Task: estimate the r2SCAN+rVV10 result for K$_2$HfSe$_3$ (C2/m).
Answer: atomic volume 28 A^3/atom

Task: estimate the r2SCAN+rVV10 result for NaCl-type indium(III) arsenide.
Answer: atomic volume 23 A^3/atom
Experiment gives InAs (F-43m) a volume of 27.79 Å³/atom (diffraction).

Task: estimate the DFT (r2SCAN) result for Ta8Sn (I4/mmm).
Answer: atomic volume 18 A^3/atom

Q: What does DFT-LDA give for Hf$_4$N$_5$ (I4/m)?
A: The atomic volume is 12 A^3/atom.

Task: estimate the r2SCANh result for MgBe$_7$Sn$_8$As$_{16}$ (I-4).
Answer: atomic volume 23 A^3/atom

Task: estimate the r2SCAN+rVV10 result for YSc$_2$AsTe$_3$ (P2$_1$/m).
Answer: atomic volume 28 A^3/atom

Q: What does DFT (r2SCAN) give for YAl$_3$N$_4$ (Cm)?
A: The atomic volume is 12 A^3/atom.

Task: estimate the DFT (r2SCAN) result for Li2RhGa (F-43m).
Answer: atomic volume 13 A^3/atom
As measured, Li2RhGa (F-43m) has a volume of 13.72 Å³/atom (diffraction).